AgIn3Sb3 (I4mm, tetragonal) was studied in GGA-PBEsol, where its lattice constant a equals 3.238 Å, its lattice constant c equals 32.78 Å, its density equals 7.901 g/cm³, its mean distance to the nearest neighbour equals 3.126 Å, its shortest distance from Ag to its first shell of neighbours equals 2.966 Å and its longest distance from Ag to its first shell of neighbours equals 3.238 Å. Within r2SCAN meta-GGA, WTeO6 (P6/mmm, hexagonal) (ε_biax = +2.4% in the (11-20) plane) is found to have a mean in-plane stress, positive in tension of 10.34 GPa. hafnium(III) nitride (P6_3/mmc, hexagonal) (-1.5% [0001] uniaxial strain) was studied in MS-PBEl, where its volume equals 11.4 Å³ per atom. When unstrained HfN (Fm-3m) is measured, the volume is 11.53 Å³/atom (diffraction). Within GGA-PBEsol, BaSrCuAsO (P-1, triclinic) is found to have a transverse speed of sound in a polycrystal of 2.364 km/s and an elastic Debye temperature of 278.5 K. Within DFT-LDA, hcp nickel (+3% [0001] uniaxial strain) is found to have a density of states within about 0.2 eV of the Fermi level of 1.937 states/eV per atom, a mean Fermi velocity of 2.233 10⁵ m/s, a spin polarisation near the Fermi level of -81.28 % and a largest spin moment on one atom of 0.617 μB. As measured, unstrained Ni (Fm-3m) has an ordered moment of 0.6 μB (for Ni, reduced to saturation at 0 K). Pd5SnTe2 (I4/mmm, tetragonal) ((001) plane strained biaxially by +2%, remaining dimensions unchanged) was studied in OFR2, where its density of states within about 0.2 eV of the Fermi level equals 0.473 states/eV per atom. Within r²SCAN+rVV10, TiSnPtSe6 (P3m1, trigonal) (-1% [1-100] uniaxial strain) is found to have a reflectance at 589 nm of 43.52 %, a refractive index at 589 nm of 3.753, an extinction coefficient at 589 nm of 1.997, a refractive index at 193 nm of 2.314 and an extinction coefficient at 193 nm of 2.078. SrAg2Pb2 (P4/nmm, tetragonal) (with the lattice vectors of SrAg2Sn2) was studied in HSEsol, where its calculated band gap equals 0.00 eV.